formula & space group & case & measured & functional & volume [Å³/atom] \\
\hline
cubic CdHg$_{3}$Te$_{4}$ & P-43m, cubic & - & - & r²SCAN+rVV10 & 34.8 \\
wurtzite AlN & - & non-spin-polarized & AlN (P63mc): volume 10.43 Å³/atom (diffraction) & r²SCAN+rVV10 & 10.4 \\
orthorhombic In$_{6}$Cu$_{6}$Na & Immm, orthorhombic & - & - & r2SCAN meta-GGA & 17.4 \\
tetragonal AuRh$_{2}$Hf & P4/mmm, tetragonal & - & - & r2SCAN meta-GGA & 15.7 \\
V3N2 & P63/mmc & - & - & r2SCAN meta-GGA & 9.6 \\
NbW4 & I4/m & - & - & r2SCAN meta-GGA & 16.2 \\
rock-salt SnTe & Fm-3m & - & volume 31.55 Å³/atom (diffraction) & r²SCAN+rVV10 & 31.9 \\
tetragonal Y$_{2}$BaO$_{2}$ & I4/mmm, tetragonal & - & - & r²SCAN+rVV10 & 28.8 \\